Simulation summary

* monoclinic Na$_{2}$TaSbO$_{6}$ (space group No. 11): r²SCAN electronic dielectric constant 4.12, lowest optical phonon frequency at Γ 87 cm-1, maximum zone-center phonon frequency with LO-TO splitting 920 cm-1, mean infrared-active phonon frequency 138 cm-1
* hexagonal lutetium gold silicide LuAuSi (space group No. 187): r²SCAN volume 19.0 Å^3/atom [observed: volume = 18.79 Å³/atom (diffraction)]
* orthorhombic molybdenum nickel silicide MoNiSi (space group No. 63): r²SCAN volume 12.1 Å^3/atom
* tetragonal Zn(SeCN)$_{2}$ (space group No. 92): r2SCAN, of the electrons alone, at long wavelengths RI 1.740, birefringence 0.184
* tetragonal HfAg intermetallic (space group No. 129): r²SCAN volume 19.3 Å^3/atom
* cubic LaOF (space group No. 216): r²SCAN net magnetic moment μ 0.00 μ_B/atom
* orthorhombic ReAl$_{6}$ intermetallic (space group No. 63): r2SCAN+rVV10 current spin polarization P (majority minus minority) 0.0 %, rms group velocity of electrons at the Fermi energy 5.64 10⁵ m/s, minimum plasma frequency over all directions 2.46 eV, ρλ 28.9 10⁻¹⁶ Ω m², resistivity–mean free path product along the most favorable axis 21.9 10⁻¹⁶ Ω m², (ρλ)_max (worst axis) 48.4 10⁻¹⁶ Ω m²
* cubic magnesium iridium antimonide MgIrSb (space group No. 216): r²SCAN ΔE$_{f}$ -0.45 eV/atom
* Heusler LiNi$_{2}$Ge: phonons alone in r2SCAN, at 300 K electronic mean free path ℓ at T = 300 K calculated with r²SCAN 10.0 nm
* Lu2MgSe4 (space group Fd-3m): r2SCAN+rVV10, averaged at 300 K average effective mass of holes 0.89 m_e
* hexagonal sodium barium platinum phosphide NaBaPt$_{2}$P$_{2}$ (space group No. 187): GGA-PBEsol theoretical E$_{g}$ 0.00 eV
* orthorhombic Li$_{2}$In intermetallic (space group No. 63): r²SCAN ρ 3.83 g cm⁻³, ΔE vs. competing phases -12 meV per atom, cohesive energy 2.21 eV/atom, density of states at the Fermi level 0.24 per eV per atom